First-principles data

[DFT-PBEsol] PdPtAgAl [I4/mmm], on the lattice of PdPtAgGa: electronic DOS in a window of about ±0.2 eV centered on the Fermi energy = 0.269 states/eV per atom
[DFT-PBEsol] BeHg2Zn2Te5 [R3m] (remark: without LO-TO splitting): highest Γ-point phonon frequency = 468 cm^-1
[PET-OMat-S (machine-learned potential)] orthorhombic Al2Pt2CoLa [Cccm, #66]: ΔE_f = -0.9 eV/atom
[DFT-HSE06] monoclinic Ac4N2O2BrCl [Cm, #8] (remark: doubtful: it includes the strain energy of another functional's geometry): ΔE_mix vs. P3m1 Ac2NOCl and P3m1 Ac2NOBr = 3.353 meV/atom
[DFT-PBEsol] orthorhombic ordered SrS0.25Se0.75 [Pmmm, #47] (remark: doubtful): electron effective mass = 0.38 m_0
[DFT-PBEsol] cubic SnZn4GeO8 [F-43m, #216]: bulk modulus B = 173 GPa
[DFT (LDA)] tetragonal ordered Sr0.5Ca0.5Se3 [P-4, #81]: ΔE_f = -1.0 eV/atom
[TM] tetragonal Al5Ir [I4/mcm, #140]: electronic DOS in a window of about ±0.4 eV centered on the Fermi energy = 0.318 states/eV per atom
[rSCAN] MgScCu2 [Fm-3m]: V/N = 16 Å^3/atom
[DFT-r2SCAN] monoclinic GePb4C [Cm, #8]: V/N = 30 Å^3/atom
[DFT-r2SCAN] delafossite CoPdO2 [R-3m, #166]: calculated band-gap energy = 0.0 eV; vs measured: band gap = 0 eV (delafossite, metallic, no gap)
[BEEF-vdW] rhombohedral ZnCd2BeTe4 [R3m, #160]: m_h* (harmonic average over directions) = 0.219 m_0